PET-MAD-S 1.6+D3(BJ) (machine-learned potential) gives trigonal In4Ga2Te3Se3 [No. 156] a volume of 30.6 Å³/atom.

SevenNet-l3i5+D3(BJ) (machine-learned potential) gives Ca2VCrF10 [P-1] (at 6 GPa) a volume of 12.4 Å³/atom.

r²SCAN-L gives tetragonal ScPt5In2 [No. 139] (+1.5% biaxial strain in the (001) plane) a density of states within about 0.2 eV of the Fermi level of 0.271 states/eV per atom.

r²SCAN gives tetragonal Na2LiSbS4 [No. 82] (I-4 order with 33% unlike pairs) (remark: doubtful: it includes the strain energy of another functional's geometry) an energy relative to the I-4 order with 100% unlike pairs of 278.0 meV/atom.

PET-OMAD-S+D3(BJ) (machine-learned potential) predicts that Rb2ZnSnTe4 [I-42m] has a shear modulus (Hill average) of 15.56 GPa, a Young's modulus (Hill average) of 38.45 GPa, an elastic constant C11 of 41.62 GPa, an elastic constant C12 of 16.11 GPa, an elastic constant C13 of 12.96 GPa and an elastic constant C33 of 51.27 GPa.

HSE gives Ti2SnPtS8 [P3m1] (remark: doubtful: it includes the strain energy of another functional's geometry) a formation energy of -0.91 eV/atom.

SCAN gives orthorhombic TiNbPt3Al3 [No. 25] (remark: doubtful: it includes the strain energy of another functional's geometry) a formation energy of -0.86 eV/atom.

rVV10 predicts that triclinic C4H5N3O5 [No. 2] (-3.6% biaxial strain in the (001) plane) (remark: doubtful) has a mean electron effective mass of 5.46 m_e.

r²SCAN+D3(BJ) predicts that cyclohexasulfur (elemental sulfur) (-0.75% biaxial strain in the (11-20) plane) has an onset of strong absorption (10 per μm) of 3.166 eV, a reflectance at 589 nm of 21.54 %, a refractive index at 589 nm of 2.732, an extinction coefficient at 589 nm of 0.001, a refractive index at 193 nm of 1.462 and an extinction coefficient at 193 nm of 1.318. When unstrained S (Fddd) is measured, the refractive index is 2.038 (native sulphur).

mBJ gives rocksaline MgWN2 (+1% biaxial strain in the (0001) plane) a mean electron effective mass of 0.47 m_e.

MACE-MPA-0 (machine-learned potential) predicts that Li6PO5I [F-43m] (+3% biaxial strain in the (001) plane, other dimensions held) has an energy relative to the unstrained cell of 8.691 meV/atom and a mean in-plane stress, positive in tension of 3.582 GPa.

BEEF-vdW gives tetragonal CaTeSe2 [No. 99] (remark: without LO-TO splitting) a highest zone-center phonon frequency of 134 cm-1.

BEEF-vdW predicts that tetragonal BeMgO2 [No. 122] has a volume of 9.4 Å³/atom.

rVV10 predicts that triclinic C17H10N5O8Se4 [No. 2] (on the lattice of C17H10N5O8S4) (remark: doubtful) has a mean electron effective mass of 4.51 m_e.

HSE predicts that rhombohedral Mg2Zn2STe3 [No. 160] has a theoretical smallest direct gap of 1.403 eV.

PET-OMat-S (machine-learned potential) gives orthorhombic Y2Co2In [No. 71] (remark: without LO-TO splitting) a highest zone-center phonon frequency of 239 cm-1.

GW (G0W0 from r²SCAN) gives monoclinic CuNbO3 [No. 14] (+2% biaxial strain in the (001) plane, other dimensions held) a theoretical smallest direct gap of 1.438 eV and a median energy of the optical transitions of 4.986 eV. Measurements on unstrained CuNbO3 (C2/m) find a smallest direct gap of 2.09 eV (powder, diffuse reflectance).

r²SCAN gives tetragonal Rb2FeF5 [No. 123] (-1.5% uniaxial strain along [001]) a net magnetic moment of 0.00 μB/atom.

DFT-LDA gives rhombohedral ordered PbS0.5Te0.5 [No. 166] (R-3m order with 38% unlike pairs) (remark: doubtful: it includes the strain energy of another functional's geometry) a formation energy of -0.55 eV/atom.

GGA-PBEsol predicts that orthorhombic Hf4C3S [No. 65] has a density of states within about 0.2 eV of the Fermi level of 0.233 states/eV per atom, a shear modulus (Hill average) of 156.7 GPa, a Young's modulus (Hill average) of 381.3 GPa, a Poisson's ratio (Hill average) of 0.217, a longitudinal speed of sound in a polycrystal of 5.963 km/s and a transverse speed of sound in a polycrystal of 3.586 km/s.

MGGAC gives Pd2Ni3In3 [P-62m] a density of states within about 0.2 eV of the Fermi level of 0.432 states/eV per atom.

DFT-LDA gives NpAl3 [Pm-3m] (remark: not the ground state) a lowest optical phonon at the zone centre (negative if imaginary) of 191.5 cm⁻¹.

GGA-PBEsol gives tetragonal TiGeSe [No. 129] (-0.5% uniaxial strain along [100]) a theoretical band gap of 0.00 eV.

r²SCAN gives D03 trimanganese silicide (remark: doubtful: the run may have ended in a false, metastable or unconverged electronic or spin state) a formation energy of -0.13 eV/atom. Measurements on it find a formation enthalpy of -25.6 kcal/mol (298 K).